Computed values

At the HSE06 hybrid DFT level, NbTiC2 in Pmmn shows a V/N of 10.5 Å³ per atom.
According to DFT (PBEsol), Zn4S2SeTe in R3m has a V/N of 22.0 Å³ per atom.
At the PET-OMat-S (machine-learned potential) level, Ga2AlInAs3Sb in Cm (+1% biaxial strain in the (100) plane) shows a V/N of 27.0 Å³ per atom.
According to PBEsol+SOC, AuSnBi in F-43m has a V/N of 26.6 Å³ per atom.
At the DFT-LDA level, GaAlTe2 in P-6m2 shows a V/N of 29.2 Å³ per atom.
According to SevenNet-0 (machine-learned potential), double perovskite strontium aluminum niobate has a V/N of 12.2 Å³ per atom.
According to PET-MAD-S 1.6+D3(BJ) (machine-learned potential), YHAt2 in P63/mmc has a V/N of 27.9 Å³ per atom.
According to DFT-LDA, CdSnS2 in P63mc has a V/N of 24.9 Å³ per atom.
At the r2SCAN+SOC level, MgAg2SiSe4 in I-42m (+1.5% uniaxial strain along [001]) shows a V/N of 25.2 Å³ per atom.
According to r2SCAN meta-GGA, WTi5C4Si2 in P3m1 has a V/N of 11.9 Å³ per atom.
At the DFT (PBEsol) level, Sn4Te5 in I4/m shows a V/N of 31.6 Å³ per atom.
According to SCAN+rVV10, Zr3MoSi2Ge2 in Pmm2 has a V/N of 17.6 Å³ per atom.
At the PET-OMat-S+D3(BJ) (machine-learned potential) level, hexagonal BaBr2 in P-62m (-1.5% uniaxial strain along [1-100]) shows a V/N of 33.7 Å³ per atom. Experimentally, unstrained BaBr2 (Pnma) has a volume of 33.90 Å³/atom (diffraction).
According to HSE06 hybrid DFT, Ta2Ni in I4/mmm has a V/N of 15.4 Å³ per atom. In experiments on Ta2Ni (I4/mcm), the volume is 15.55 Å³/atom (diffraction).
At the DFT (PBEsol) level, Zn4Hg3S6Se in R3m (at 1 GPa) shows a V/N of 21.8 Å³ per atom.
At the MACE-MPA-0 (machine-learned potential) level, Sc4Co in I4/m (-0.5% biaxial strain in the (100) plane) shows a V/N of 20.8 Å³ per atom.
At the DFT (PBEsol) level, Zn2SnSiO6 in R3 shows a V/N of 10.1 Å³ per atom.
According to DFT (PBEsol), MgZnO2 in P4/nmm (-1% biaxial strain in the (001) plane) has a V/N of 9.4 Å³ per atom.
At the PET-OMat-S (machine-learned potential) level, Mg2Cd3SeS4 in Cm shows a V/N of 25.6 Å³ per atom.
At the DFT (PBEsol) level, Nb3Cu2 in I4/mmm (remark: doubtful: it relaxed to a cell whose proportions differ from the given one's by over 8%) shows a V/N of 15.3 Å³ per atom.
According to DFT-LDA, rock-salt PbSe in Fm-3m (-2.4% biaxial strain in the (110) plane) has a V/N of 26.7 Å³ per atom. In the lab, unstrained PbSe (Fm-3m) shows a volume of 28.71 Å³/atom (diffraction).
According to r2SCAN meta-GGA, zinc-blende SiGe in F-43m has a V/N of 21.3 Å³ per atom.
At the PET-OMat-S (machine-learned potential) level, MgBe2ZnSe2S2 in P2 shows a V/N of 19.4 Å³ per atom.
At the HSEsol level, MgHfPd2 in P4/mmm shows a V/N of 17.1 Å³ per atom.